Relaxed structures from a DFT study of Fe on Sn's site in SnO2 (P42/mnm)

They can include metastable forms, forms that only their symmetry keeps from distorting, and reference structures, such as a clean host or a free molecule. Many lattices were held, and may come from another functional.

A supercell with the defect (1 Fe, 48 O and 23 Sn atoms, charge -1, net moment 5 μB), relaxed in r2SCAN:
72
Lattice="9.5296 0 0 0 9.5296 0 0 0 9.6208" pbc="T T T"
Fe 0 0 0
Sn 4.765 0 0
O 1.441 1.441 0
O 6.2 1.471 0
O 3.308 3.308 0
O 8.059 3.329 0
Sn 0 4.765 0
Sn 4.765 4.765 0
O 1.471 6.2 0
O 6.221 6.221 0
O 3.329 8.059 0
O 8.089 8.089 0
O 3.838 0.919 1.606
O 8.612 0.917 1.579
Sn 2.358 2.358 1.586
Sn 7.172 2.358 1.598
O 0.919 3.837 1.606
O 5.698 3.831 1.605
O 3.831 5.698 1.605
O 8.61 5.692 1.606
Sn 2.358 7.171 1.598
Sn 7.172 7.172 1.586
O 0.917 8.612 1.579
O 5.692 8.61 1.606
Sn 0 0 3.172
Sn 4.765 0 3.206
O 1.46 1.46 3.215
O 6.218 1.458 3.21
O 3.303 3.303 3.195
O 8.071 3.312 3.21
Sn 0 4.765 3.206
Sn 4.765 4.765 3.199
O 1.459 6.218 3.21
O 6.226 6.226 3.195
O 3.312 8.071 3.21
O 8.07 8.07 3.215
O 3.842 0.926 4.81
O 8.609 0.92 4.81
Sn 2.387 2.387 4.81
Sn 7.154 2.375 4.811
O 0.927 3.842 4.811
O 5.69 3.84 4.811
O 3.84 5.69 4.81
O 8.603 5.687 4.81
Sn 7.142 7.142 4.81
Sn 2.375 7.154 4.81
O 0.92 8.609 4.81
O 5.687 8.603 4.811
Sn 0 0 6.448
Sn 4.765 0 6.415
O 1.46 1.46 6.406
O 6.218 1.459 6.411
O 3.303 3.303 6.426
O 8.071 3.312 6.411
Sn 0 4.765 6.415
Sn 4.765 4.765 6.422
O 1.458 6.218 6.411
O 6.226 6.226 6.426
O 3.312 8.071 6.411
O 8.07 8.07 6.406
O 3.837 0.919 8.015
O 8.612 0.917 8.041
Sn 2.358 2.358 8.035
Sn 7.171 2.358 8.023
O 0.919 3.837 8.015
O 5.698 3.831 8.016
O 3.831 5.698 8.016
O 8.61 5.692 8.015
Sn 2.358 7.172 8.023
Sn 7.172 7.172 8.035
O 0.917 8.613 8.042
O 5.692 8.61 8.015

A supercell with the defect (1 Fe, 128 O and 63 Sn atoms, charge -1, net moment 5 μB), relaxed in r2SCAN:
192
Lattice="-9.5296 -9.5296 0 9.5296 -9.5296 0 0 -9.5296 12.8278" pbc="T T T"
O -1.477 -15.722 0
Sn -0.003 -14.296 0
O -3.305 -12.835 0
O 1.453 -12.832 0
O -6.193 -11.006 0
O -1.455 -10.985 0
O 3.302 -10.982 0
Sn -4.766 -9.533 0
Sn 0 -9.53 0
Sn 4.766 -9.526 0
O -8.086 -8.086 0
O -3.302 -8.077 0
O 1.455 -8.075 0
O 6.193 -8.053 0
O -6.217 -6.217 0
O -1.453 -6.227 0
O 3.305 -6.224 0
Sn -4.765 -4.765 0
Sn 0.003 -4.763 0
Sn 4.765 -4.765 0
O -3.312 -3.312 0
O 1.477 -3.337 0
O -1.444 -1.444 0
Fe 0 0 0
O -0.92 -18.139 1.569
Sn -2.36 -16.699 1.596
Sn 2.36 -16.699 1.583
O -3.835 -15.225 1.605
O 0.924 -15.21 1.605
O -5.695 -13.364 1.605
O -0.92 -13.357 1.606
O 3.837 -13.366 1.604
Sn -7.169 -11.89 1.596
Sn -2.382 -11.911 1.605
Sn 2.381 -11.911 1.604
Sn 7.169 -11.89 1.583
O -8.609 -10.45 1.569
O 0.924 -10.453 1.608
O 5.68 -10.454 1.605
O -3.827 -10.45 1.606
O -5.68 -8.605 1.605
O -0.923 -8.606 1.608
O 3.828 -8.61 1.606
Sn -2.381 -7.148 1.604
Sn 2.382 -7.148 1.605
O -3.837 -5.693 1.604
O 0.92 -5.702 1.606
O -0.924 -3.849 1.605
Sn 0 -19.059 3.148
O -3.317 -17.598 3.207
O 1.46 -17.6 3.207
O 3.305 -15.754 3.192
O -1.461 -15.742 3.207
Sn -4.765 -14.294 3.2
Sn -0.001 -14.294 3.206
Sn 4.765 -14.294 3.202
O -8.068 -12.846 3.207
O -3.305 -12.835 3.211
O 1.455 -12.832 3.211
O 6.224 -12.835 3.192
O -6.213 -10.991 3.207
O -1.456 -10.985 3.213
O 3.303 -10.984 3.211
O 8.07 -10.989 3.207
Sn -4.764 -9.531 3.206
Sn 0 -9.529 3.218
Sn 4.764 -9.529 3.206
O -3.303 -8.075 3.211
O 1.456 -8.074 3.213
O -1.455 -6.227 3.211
O 3.305 -6.224 3.211
Sn 0.001 -4.765 3.206
O 0.923 -19.983 4.788
O -0.923 -18.136 4.788
O 3.845 -18.131 4.81
Sn -2.379 -16.68 4.803
Sn 2.385 -16.674 4.798
O -3.84 -15.22 4.81
O 0.927 -15.215 4.81
O 5.69 -15.22 4.81
O -5.689 -13.369 4.81
O -0.923 -13.366 4.813
O 3.84 -13.369 4.81
O 8.602 -13.374 4.81
Sn -7.15 -11.909 4.803
Sn -2.381 -11.911 4.816
Sn 2.381 -11.911 4.814
Sn 7.144 -11.915 4.798
O -3.836 -10.453 4.813
O 0.924 -10.453 4.825
O 5.685 -10.457 4.81
O -0.923 -8.606 4.825
O 3.836 -8.606 4.813
Sn -2.381 -7.148 4.815
Sn 2.381 -7.148 4.816
O 0.923 -5.693 4.813
O -1.459 -20.518 6.405
Sn 0 -19.059 6.387
O -3.307 -17.602 6.41
O 1.459 -17.601 6.405
O 6.223 -17.602 6.418
O -6.222 -15.751 6.419
O -1.458 -15.752 6.41
O 3.307 -15.751 6.409
O 8.072 -15.752 6.418
Sn -4.765 -14.294 6.412
Sn 0 -14.294 6.414
Sn 4.765 -14.294 6.416
O -8.072 -12.837 6.41
O -3.307 -12.837 6.419
O 1.458 -12.837 6.418
O 6.222 -12.837 6.409
O -6.223 -10.987 6.41
O -1.459 -10.988 6.423
O 3.307 -10.987 6.418
Sn -4.765 -9.53 6.414
Sn 0 -9.529 6.44
Sn 4.765 -9.53 6.414
O 1.459 -8.071 6.423
Sn 0 -4.765 6.414
O -0.923 -22.895 8.015
Sn -2.381 -21.44 8.011
Sn 2.381 -21.44 8.013
O -3.836 -19.983 8.015
O 0.923 -19.983 8.003
O -5.685 -18.131 8.017
O -0.923 -18.136 8.003
O 3.836 -18.136 8.015
Sn -7.144 -16.674 8.03
Sn -2.381 -16.678 8.013
Sn 2.381 -16.678 8.011
Sn 7.15 -16.68 8.025
O -8.602 -15.215 8.017
O -3.84 -15.22 8.018
O 0.923 -15.223 8.015
O 5.69 -15.22 8.018
O -5.69 -13.369 8.018
O -0.927 -13.374 8.017
O 3.84 -13.369 8.018
Sn -2.385 -11.914 8.03
Sn 2.379 -11.909 8.025
O -3.845 -10.457 8.017
O 0.923 -10.453 8.04
O -0.923 -8.606 8.04
Sn -0.001 -23.823 9.622
O -3.305 -22.365 9.616
O 1.455 -22.362 9.617
O -1.456 -20.515 9.615
O 3.303 -20.513 9.617
Sn -4.764 -19.06 9.622
Sn 0 -19.059 9.61
Sn 4.764 -19.058 9.622
O -8.07 -17.6 9.621
O -3.303 -17.605 9.617
O 1.456 -17.604 9.615
O 6.213 -17.598 9.621
O -6.224 -15.754 9.636
O -1.455 -15.756 9.617
O 3.305 -15.754 9.616
O 8.068 -15.742 9.621
Sn -4.765 -14.294 9.626
Sn 0.001 -14.295 9.622
Sn 4.765 -14.294 9.628
O -3.305 -12.835 9.636
O 1.461 -12.846 9.621
O -1.459 -10.988 9.621
O 3.317 -10.991 9.621
Sn 0 -9.529 9.68
O 0.924 -24.74 11.223
O -0.92 -22.886 11.222
O 3.837 -22.896 11.224
Sn -2.382 -21.441 11.223
Sn 2.381 -21.441 11.223
O -3.827 -19.979 11.222
O 0.923 -19.983 11.219
O 5.68 -19.983 11.223
O -5.68 -18.135 11.223
O -0.924 -18.135 11.219
O 3.828 -18.139 11.222
Sn -7.169 -16.699 11.245
Sn -2.381 -16.678 11.224
Sn 2.382 -16.677 11.223
Sn 7.169 -16.699 11.232
O -3.837 -15.223 11.224
O 0.92 -15.232 11.222
O 5.695 -15.225 11.223
O -0.924 -13.379 11.223
O 3.835 -13.364 11.223
Sn -2.36 -11.89 11.245
Sn 2.361 -11.89 11.232
O 8.609 -18.139 11.259
O 0.92 -10.45 11.259

A supercell with the defect (1 Fe, 48 O and 23 Sn atoms, charge -1, net moment 5 μB), relaxed in HSE06:
72
Lattice="9.5124 0 0 0 9.5124 0 0 0 9.5805" pbc="T T T"
Fe 0 0 0
Sn 4.756 0 0
O 1.443 1.443 0
O 6.192 1.467 0
O 3.302 3.302 0
O 8.045 3.32 0
Sn 0 4.756 0
Sn 4.756 4.756 0
O 1.467 6.192 0
O 6.211 6.211 0
O 3.32 8.045 0
O 8.069 8.069 0
O 3.832 0.917 1.599
O 8.596 0.916 1.577
Sn 2.355 2.355 1.58
Sn 7.159 2.353 1.592
O 0.917 3.832 1.599
O 5.687 3.826 1.598
O 3.826 5.687 1.598
O 8.595 5.68 1.599
Sn 2.354 7.159 1.592
Sn 7.158 7.158 1.58
O 0.916 8.596 1.578
O 5.68 8.595 1.599
Sn 0 0 3.16
Sn 4.756 0 3.193
O 1.459 1.459 3.201
O 6.208 1.457 3.197
O 3.297 3.297 3.182
O 8.056 3.305 3.197
Sn 0 4.756 3.193
Sn 4.756 4.756 3.185
O 1.457 6.208 3.197
O 6.216 6.216 3.182
O 3.305 8.056 3.197
O 8.054 8.054 3.201
O 3.837 0.924 4.79
O 8.594 0.918 4.79
Sn 2.383 2.383 4.79
Sn 7.141 2.371 4.79
O 0.924 3.837 4.79
O 5.679 3.834 4.79
O 3.834 5.679 4.79
O 8.588 5.676 4.79
Sn 2.371 7.141 4.79
Sn 7.13 7.129 4.79
O 0.918 8.594 4.79
O 5.676 8.588 4.79
Sn 0 0 6.42
Sn 4.756 0 6.388
O 1.459 1.459 6.379
O 6.208 1.457 6.383
O 3.297 3.297 6.398
O 8.056 3.305 6.383
Sn 0 4.756 6.388
Sn 4.756 4.756 6.395
O 1.457 6.208 6.383
O 6.216 6.216 6.398
O 3.305 8.056 6.383
O 8.054 8.054 6.379
O 3.832 0.917 7.981
O 8.596 0.916 8.003
Sn 2.355 2.355 8.001
Sn 7.159 2.353 7.988
O 0.917 3.832 7.981
O 5.687 3.826 7.983
O 3.826 5.687 7.983
O 8.595 5.68 7.981
Sn 2.353 7.159 7.989
Sn 7.158 7.158 8.001
O 0.916 8.596 8.003
O 5.68 8.595 7.981

A supercell with the defect (1 Fe, 48 O and 23 Sn atoms, charge -1, net moment 5 μB), relaxed in PBEsol:
72
Lattice="9.5435 0 0 0 9.5435 0 0 0 9.6478" pbc="T T T"
Fe 0 0 0
Sn 4.772 0 0
O 1.441 1.441 0
O 6.209 1.477 0
O 3.312 3.312 0
O 8.066 3.335 0
Sn 0 4.772 0
Sn 4.772 4.772 0
O 1.477 6.209 0
O 6.232 6.232 0
O 3.335 8.066 0
O 8.102 8.102 0
O 3.844 0.917 1.61
O 8.631 0.913 1.573
Sn 2.361 2.361 1.589
Sn 7.184 2.36 1.602
O 0.917 3.844 1.61
O 5.706 3.838 1.61
O 3.838 5.705 1.61
O 8.626 5.7 1.61
Sn 2.36 7.183 1.603
Sn 7.183 7.183 1.589
O 0.914 8.63 1.574
O 5.7 8.626 1.61
Sn 0 0 3.18
Sn 4.772 0 3.215
O 1.463 1.463 3.223
O 6.23 1.461 3.219
O 3.306 3.305 3.203
O 8.082 3.313 3.219
Sn 0 4.772 3.215
Sn 4.772 4.772 3.207
O 1.462 6.229 3.219
O 6.238 6.238 3.203
O 3.314 8.082 3.219
O 8.08 8.08 3.223
O 3.85 0.927 4.824
O 8.624 0.919 4.824
Sn 2.391 2.391 4.824
Sn 7.165 2.378 4.824
O 0.927 3.85 4.824
O 5.697 3.847 4.824
O 3.847 5.697 4.824
O 8.617 5.694 4.824
Sn 2.378 7.165 4.824
Sn 7.152 7.152 4.824
O 0.919 8.624 4.824
O 5.694 8.617 4.824
Sn 4.772 0 6.433
O 1.463 1.463 6.425
O 6.229 1.462 6.428
O 3.305 3.306 6.445
O 8.082 3.314 6.428
Sn 0 4.772 6.433
Sn 4.772 4.772 6.441
O 1.461 6.23 6.429
O 6.238 6.238 6.445
O 3.313 8.082 6.429
O 8.08 8.08 6.425
Sn 0 0 6.467
O 3.844 0.917 8.038
Sn 7.183 2.36 8.045
O 0.917 3.844 8.038
O 5.705 3.838 8.038
O 3.838 5.706 8.038
O 8.626 5.7 8.038
Sn 2.36 7.184 8.046
O 5.7 8.626 8.038
O 8.63 0.914 8.073
Sn 2.361 2.361 8.059
Sn 7.183 7.183 8.059
O 0.913 8.631 8.075
